Q: What does PET-OMAD-S (machine-learned potential) give for the (001) surface of KSbS2 (C2/c) (8.8 Å film)?
A: The surface energy is 0.2 J/m².

Experimentally, V3B2 (P4/mbm) has a = 5.745, c = 3.032 Å (D5a, tetragonal) and a density of 5.83 g/cm³ (X-ray).
Task: estimate the PBE result for V3B2 (#127).
Answer: unit cell dimension a 5.722 Å, c 3.017 Å, density 5.866 g cm⁻³, average nearest-neighbor distance 2.088 Å and shortest nearest-neighbor distance 1.790 Å

Q: What does LDA give for a freestanding sheet of BiSbS3 (#160) (3 layers thick) (remark: doubtful)?
A: The conduction band minimum below the vacuum level is 5.6 eV.

Task: estimate the r2SCAN+D3(BJ) result for a freestanding sheet of Al2SeS (#160) (number of layers: 1) (remark: doubtful: it includes the strain energy of another functional's geometry).
Answer: ΔE_f -0.9 eV atom⁻¹

Q: What does r2SCAN give for Th2O2SeS (#99)?
A: The atomic volume is 19 A^3/atom.

Task: estimate the PBEsol result for a neutral missing calcium atom (v(Ca)) (6-fold site) in Ca3BN3 (#123) (calculated in a cell of 28 atoms) (remark: doubtful: the moment doesn't fit the electron count, so bands are partly filled on this k-mesh).
Answer: total magnetic moment per cell 0.667 Bohr magnetons and maximum spin magnetic moment on a single atom 0.070 Bohr magnetons

In experiments on TiMgO3 (R-3), the formation enthalpy is -1576.2 kJ/mol.
Task: estimate the LDA result for geikielite (TiMgO3).
Answer: ΔE_f -3.2 eV atom⁻¹

As measured, bulk FeS (hexagonal troilite, P-62c) has a band gap of 0.04 eV.
Task: estimate the optB86b-vdW result for the (001) FeS surface (#62) (film thickness 8.4 Å) (remark: doubtful).
Answer: theoretical band gap E_g 0.0 eV

Q: What does PW91 give for a neutral missing copper atom (v(Cu)) in TiCuNa2S4 (#187) (calculated in a cell of 32 atoms)?
A: The electronic density of states near the Fermi level (within about 0.4 eV) is 0.611 states/eV per atom.

Q: What does PBE+D3(BJ) give for a freestanding sheet of ZrHfSe4 (#12) (2 layers thick)?
A: The cleavage energy is 0.5 J/m².

Q: What does PBEsol give for the (110) tetragonal GeS2 surface (#122) (film thickness 11.8 Å)?
A: The average nearest-neighbor distance is 2.188 Å, the distance between the top and bottom atomic planes of the slab is 11.65 Å and the shortest nearest-neighbor distance is 2.036 Å.

Q: What does LDA give for the (11-20) surface of kotulskite (PdTe) (film thickness 8.4 Å) (remark: doubtful: it includes the strain energy of another functional's geometry)?
A: The surface energy is 0.8 J/m².

Task: estimate the PBE result for the (11-20) GaInSb2 surface (#156) (film thickness 4.5 Å).
Answer: IP 4.8 eV

Task: estimate the PBE result for the (110) fluorite-type Ga2Pt surface (film thickness 6.3 Å) (remark: doubtful: it includes the strain energy of another functional's geometry).
Answer: surface energy 1.0 J/m²

Q: What does optB88-vdW give for a substitutional tellurium impurity at the sulfur site (Te(S)) (site 1 of 5) in Hg2Cd4S5Se (#8) (site fraction 1/15) (remark: doubtful: it includes the strain energy of another functional's geometry)?
A: The substitution energy E_sub is 0.8 eV.

Task: estimate the PBEsol result for a neutral antimony self-interstitial (Sb(i)) in Ga3PAsSb (#44) (calculated in a cell of 30 atoms).
Answer: maximum displacement of a host atom from its unrelaxed position 1.371 Å

Q: What does LDA give for a (100) film of InAl6 (about 14 Å thick ({221} on the underlying cubic axes), with Zn for the outermost Al)?
A: The vacuum work function is 4.4 eV.

Task: estimate the MEAM (force field) result for the (10-10) L11 CuPt surface (#166) (film thickness 3.9 Å).
Answer: surface energy 1.6 J/m²

Task: estimate the PBEsol result for Co substituting for Cu in Cu2O (Pn-3m) (1 in 16).
Answer: unit cell dimension a 4.221 Å, ⟨d⟩ from the doped site to its 2 NNs 1.803 Å and ΔV/V (per-atom volumes) -0.421 %

Task: estimate the LDA result for P substituting for Ge (next to 4 Si) in SnSiGe2 (P3m1) (1 in 16) (remark: doubtful: the moment doesn't fit the electron count, so bands are partly filled on this k-mesh).
Answer: total magnetic moment per cell 0.756 Bohr magnetons and maximum spin magnetic moment on a single atom 0.132 Bohr magnetons

Task: estimate the LDA result for the (110) Si-III surface (11.8 Å thick hydrogen-passivated film).
Answer: IP 4.5 eV

Q: What does r2SCAN give for a neutral Bi vacancy (site 1 of 3) in a sheet of Bi3SbTe6 (20-atom cell)?
A: The vacuum work function is 4.7 eV.

When ZrO2 (phase not stated) is measured, the band gap is 6.0 eV (298 K).
Q: What does PBE give for ferroelectric orthorhombic ZrO2?
A: The theoretical band gap E_g is 3.8 eV.

Q: What does PBEsol give for a neutral missing antimony atom (v(Sb)) in Ag4SrPSb (#160) (calculated in a cell of 28 atoms)?
A: The maximum displacement of a host atom from its unrelaxed position is 0.940 Å.

In the lab, CdSe (P63mc) shows a bulk modulus of 55 GPa.
Task: estimate the r2SCAN result for cubic CdSe (#216).
Answer: K_0 51 GPa

Q: What does PBEsol give for a neutral missing germanium atom (v(Ge)) (next to 3 Pb and 1 Si) in PbSiGe2 (#160) (calculated in a cell of 28 atoms)?
A: The electronic density of states near the Fermi level (within about 0.4 eV) is 0.253 states/eV per atom.

Q: What does PBE give for a neutral Pd vacancy in LaPd3Se4 (Pm-3n) (32-atom cell, from the pure elements)?
A: The energy of formation is 0.5 eV.

Q: What does PBE give for a substitutional silicon impurity at the nitrogen site (Si(N)) in zinc-blende AlN (site fraction 1/27)?
A: The total magnetic moment per cell is 1 Bohr magnetons and the maximum spin magnetic moment on a single atom is 0.184 Bohr magnetons.

Q: What does PBE give for the (110) Si2N2O surface (#36) (film thickness 18.8 Å)?
A: The IP is 6.9 eV.

Task: estimate the PET-OMat-S (machine-learned potential) result for a substitutional iodine impurity at the chlorine site (I(Cl)) in K2O6BrCl (#160) (site fraction 1/4) (remark: doubtful: it relaxed to a cell whose proportions differ from the given one's by over 8%).
Answer: substitution energy E_sub -1.0 eV

Q: What does SevenNet-l3i5 (machine-learned potential) give for ZrGe2SiO8 (#65)?
A: The atomic volume is 10 A^3/atom.

Task: estimate the HSE06 result for macedonite (TiPbO3).
Answer: theoretical maximum bandgap in the neighbourhood of the Fermi energy 2.907 eV and theoretical gap between the highest occupied and lowest unoccupied levels 2.907 eV